1. LaVON2 [Pma2]: HSE06 calculated Eg^dir 0.82 eV
2. NaB2F7 [Cm, no. 8]: r2SCAN calculated Eg^dir 8.95 eV
3. LiZnPS4 [I-4, no. 82]: r2SCANh calculated Eg^dir 4.22 eV, density 2.58 g/cm^3, energy above the convex hull of competing phases -13 meV/atom
4. KFeO2 [Cmcm, no. 63]: r2SCAN+U calculated Eg^dir 3.54 eV
5. Mg2ZrI6 [P3m1, no. 156]: HSE06 calculated Eg^dir 1.20 eV
6. BaGa2SiS6 [P1, no. 1]: HSE06 calculated Eg^dir 3.89 eV [lab value: BaGa2SiS6 (alloy, R3): band gap = 3.75 eV]
7. RhTe6Cl3 [R-3c, no. 167]: HSE06 calculated Eg^dir 0.87 eV
8. pyrite-type MgTe2 [Pa-3, no. 205]: HSE06 calculated Eg^dir 1.89 eV
9. PbHfO3 [R-3]: PBE calculated Eg^dir 3.75 eV [lab value: PbHfO3 (perovskite, Pbam): band gap = 3.4 eV (optical measurement)]
10. CsRb2Bi [P63mc, no. 186]: HSE06 calculated Eg^dir 0.50 eV
11. RbAg2As [P4/nmm, no. 129]: r2SCAN+rVV10 calculated Eg^dir 1.07 eV
12. Rb2ThUO6 [Fm-3m]: HSE06 calculated Eg^dir 3.81 eV